AM05 predicts that AuCdPb8 (space group C222) has a N(EF) of 0.447 states/eV per atom.
GGA-PBEsol predicts that WCrO6 (space group P4/mmm) (P = 3 GPa) (remark: doubtful) has a N(EF) of 0.579 states/eV per atom.
GGA-PBEsol gives Sr2RuZrO6 (space group I4/m) a N(EF) of 0.263 states/eV per atom, a degree of spin polarisation around EF of -99.98 % and a maximum local spin moment of 1.388 μB.
optB86b-vdW gives TaTiCN (space group P3m1) a N(EF) of 0.432 states/eV per atom.
rVV10 gives Cr2AsBr (space group P3m1) (P = 4 GPa) a N(EF) of 0.616 states/eV per atom, a mean magnitude of the group velocity on the Fermi surface of 2.662 10⁵ m/s, a degree of spin polarisation around EF of 16.81 % and a maximum local spin moment of 2.162 μB.
AM05 gives K2WCl6 (space group Fm-3m) (P = 1 GPa) a N(EF) of 1.222 states/eV per atom.
GGA-PBEsol gives Mo4HgPb (space group C2/m) (P = 6 GPa) a N(EF) of 0.682 states/eV per atom.
GGA-PBEsol gives PdPtGe2 (space group P4mm) (relaxed from P4mm) a N(EF) of 0.157 states/eV per atom and a mean magnitude of the group velocity on the Fermi surface of 9.626 10⁵ m/s.
GGA-PBEsol predicts that HfVSi2 (space group Cmmm) has a N(EF) of 0.529 states/eV per atom and a mean magnitude of the group velocity on the Fermi surface of 3.815 10⁵ m/s.
GGA-PBEsol predicts that Al2HgSn (space group Cm) has a N(EF) of 0.436 states/eV per atom.
LDA+U gives hexagonal GdCu5 (remark: doubtful) a N(EF) of 1.110 states/eV per atom and a degree of spin polarisation around EF of 54.79 %.
r²SCAN gives L12 Ni3Fe ((001)-plane biaxial strain: -4.5%) a N(EF) of 0.618 states/eV per atom, a mean magnitude of the group velocity on the Fermi surface of 3.846 10⁵ m/s, a degree of spin polarisation around EF of -57.93 %, a maximum local spin moment of 3.103 μB, an energy difference ΔE with respect to the unstrained lattice of 47.02 meV atom⁻¹ and a mean biaxial stress (tension positive) of -17.14 GPa. When unstrained Ni3Fe (Cu3Au type, Pm-3m) is measured, the ordered moment is 2.97 μB (for Fe, ordered, neutron diffraction).
optB88-vdW gives Mo a N(EF) of 0.619 states/eV per atom and a mean magnitude of the group velocity on the Fermi surface of 7.923 10⁵ m/s.
GGA-PBEsol gives FeCoNi (space group I4mm) (P = 8 GPa) a N(EF) of 1.223 states/eV per atom, a mean magnitude of the group velocity on the Fermi surface of 2.528 10⁵ m/s, a degree of spin polarisation around EF of -69.04 % and a maximum local spin moment of 2.525 μB.
GGA-PBE gives Zr2NbC3 (space group P-3m1) a N(EF) of 0.285 states/eV per atom.
GGA-PBE predicts that MgCoAu (space group Amm2) (at 10 GPa) has a N(EF) of 0.726 states/eV per atom, a degree of spin polarisation around EF of -51.59 % and a maximum local spin moment of 1.484 μB.
LDA+SOC predicts that ordered Ga0.5In0.5N (space group P4/mmm) has a N(EF) of 0.150 states/eV per atom and a mean magnitude of the group velocity on the Fermi surface of 3.028 10⁵ m/s.
revPBE gives TiMo3N4 (space group P-6m2) a N(EF) of 0.460 states/eV per atom.
vdW-DF-cx gives Ba2TiNbO6 (space group P4/mmm) (+2% uniaxial deformation along [100], cell otherwise fixed) a N(EF) of 0.208 states/eV per atom, an energy difference ΔE with respect to the unstrained lattice of 5.364 meV atom⁻¹ and a uniaxial stress σ (positive in tension) of 6.254 GPa.
r²SCAN gives Ti2Fe4SnC (space group P4/mmm) (P = 5 GPa) a N(EF) of 0.098 states/eV per atom.
PBE+D3(BJ) gives Sb7Br3 (space group C2/m) (remark: doubtful) a N(EF) of 0.490 states/eV per atom.
GGA-PBEsol predicts that La2TiFeO6 (space group P4/mmm) (P = 5 GPa) has a N(EF) of 0.439 states/eV per atom and a degree of spin polarisation around EF of -66.10 %.
GGA-PBEsol gives ordered Hg3P0.5As1.5 (space group R-3m) (at the lattice parameters of Cd6PAs3) a N(EF) of 0.442 states/eV per atom.
r²SCAN gives zinc-blende Sn0.5Ge0.5 (P = 1.5 GPa) a N(EF) of 0.004 states/eV per atom.
GGA-PBE gives TaNbC (space group P3m1) ((11-20)-plane biaxial strain: +1.5%) a N(EF) of 0.260 states/eV per atom, an energy difference ΔE with respect to the unstrained lattice of 9.322 meV atom⁻¹ and a mean biaxial stress (tension positive) of 6.998 GPa.
GGA-PBE gives ZnPbSeTe (space group P3m1) (at the lattice parameters of ZnHgSeTe) a N(EF) of 0.036 states/eV per atom.
GGA-PBEsol predicts that Mn4N (space group Pm-3m) ((111)-plane biaxial strain: -1.2%) has a N(EF) of 1.004 states/eV per atom, a degree of spin polarisation around EF of 63.22 %, a maximum local spin moment of 2.903 μB, an energy difference ΔE with respect to the unstrained lattice of 4.460 meV atom⁻¹ and a mean biaxial stress (tension positive) of -6.235 GPa. As measured, unstrained Mn4N (Pm-3m) has an ordered moment of 3.7 μB (for Mn, 300 K, corner Mn site, neutron diffraction).
GGA-PBEsol gives ZrVC2 (space group P4/mmm) a N(EF) of 0.477 states/eV per atom and a mean magnitude of the group velocity on the Fermi surface of 4.048 10⁵ m/s.
PW91 gives body-centered cubic Al a N(EF) of 0.416 states/eV per atom and a mean magnitude of the group velocity on the Fermi surface of 16.44 10⁵ m/s.
LDA predicts that beta-MnO2 (remark: not the ground state) has a N(EF) of 0.694 states/eV per atom, a degree of spin polarisation around EF of 13.67 % and a maximum local spin moment of 2.400 μB. In experiments on MnO2 (P42/mnm), the ordered moment is 2.34 μB (for Mn).
SCAN gives FeMoPBi (space group P3m1) a N(EF) of 0.671 states/eV per atom, a mean magnitude of the group velocity on the Fermi surface of 3.051 10⁵ m/s, a degree of spin polarisation around EF of -53.85 % and a maximum local spin moment of 1.877 μB.
GGA-PBE gives Te (space group Pm-3m) a N(EF) of 0.571 states/eV per atom and a mean magnitude of the group velocity on the Fermi surface of 15.63 10⁵ m/s.